Calculated properties

Formula  Symmetry  Theory  Elastic shear modulus [GPa]  Elastic modulus (E) [GPa]  measured
Zr₅AlSb₃  P6₃/mcm  r²SCAN  72  179  -
LaRuIn₅  P4/mmm  r²SCAN  43  109  -
MgSe2O5  Pbcn  r²SCAN  38  96  -
CrNbO₄  Pbcn  r²SCAN  111  290  CrNbO4 (alloy, P42/mnm): shear modulus 100 GPa, Young's modulus 253 GPa
Ti₅Sn  Cmmm  r²SCAN  59  151  -
K₂Se₂O₇  C2/c  r2SCAN+rVV10  15  39  -
YRh₃  P6₃/mmc  r2SCAN+rVV10  72  192  -
ZnGeO₃ ilmenite  -  r²SCAN  63  170  -
HfMnPt6  Fm-3m  r²SCAN  97  255  -
Fe2WO6  P42/mnm  r²SCAN  100  258  -
AgZnGaSe3  C222  r2SCAN+rVV10  20  54  -
ordered Hf₀.₅Ti₂.₅N₂  C2/m  r²SCAN  126  315  -
AgCuCdSiSe₄  I-4  r2SCAN+rVV10  18  50  -
MgGa₂Al  Pnma  r2SCAN+rVV10  27  72  -
Zr₂Cd₃  I4/mmm  r²SCAN  44  114  -
BiTi₂O₆  P-31m  r²SCAN  31  87  -